Computed values

Formula & Space group & Case & Functional & Remark & Calculated band-gap energy [eV] & measured \\
\hline
YTaO$_4$ & No. 115 & - & HSE06@PBE & - & 4.4 & YTaO4 (phase not stated): optical gap 5.2 eV (luminescence excitation spectrum) \\
ordered GeS$_{0.5}$Se$_{0.5}$ & - & 2D form, +1% in-plane biaxial strain & PBE & doubtful: it relaxed to a cell whose proportions differ from the given one's by over 8% & 1.6 & - \\
MoSSe & P-6m2 & - & optB88-vdW & - & 0.6 & MoSSe (P3m1): band gap 1.96 eV (film, 1 layer, 13 K, scanning tunnelling spectroscopy) \\
YCrO3 & R-3c & - & B3LYP & - & 4.4 & - \\
ordered ZnS$_{0.5}$Se$_{0.5}$ & No. 115 & (001) biaxial strain, ε = +1.5% & HSE06@PBE & - & 2.4 & - \\
MgB$_2$HfO$_6$ & No. 148 & - & HSE03 & - & 6.5 & - \\
Cs$_2$LiIrC$_6$N$_6$ & No. 225 & ε$_{biax}$ = +3.6% in the (001) plane, all other strains zero & LDA & - & 5.2 & - \\
Li$_2$ZnSnSe$_4$ & No. 82 & (001) biaxial strain, ε = +1% & HSE06 & - & 2.4 & unstrained Li2ZnSnSe4 (monoclinic, Pc): band gap 1.87 eV \\
ordered Ge$_{0.3}$Si$_{0.7}$ & No. 8 & sheared by +1.5% between the [001] and [010] axes & PBE0@PBE & - & 1.5 & Ge0.3Si0.7 (alloy, amorphous): optical gap 1.5 eV (film, hydrogenated (a-Si1-xGex:H)) \\
Li2NbOsS6 & R-3 & - & LDA & - & 0.0 & - \\
TiTaWMo & No. 35 & (010) biaxial strain, ε = +0.8% & LDA & - & 0.0 & - \\
NbTi$_3$O$_8$ & No. 71 & ε$_{biax}$ = -1.5% in the (001) plane, all other strains zero & PBEsol & - & 0.0 & - \\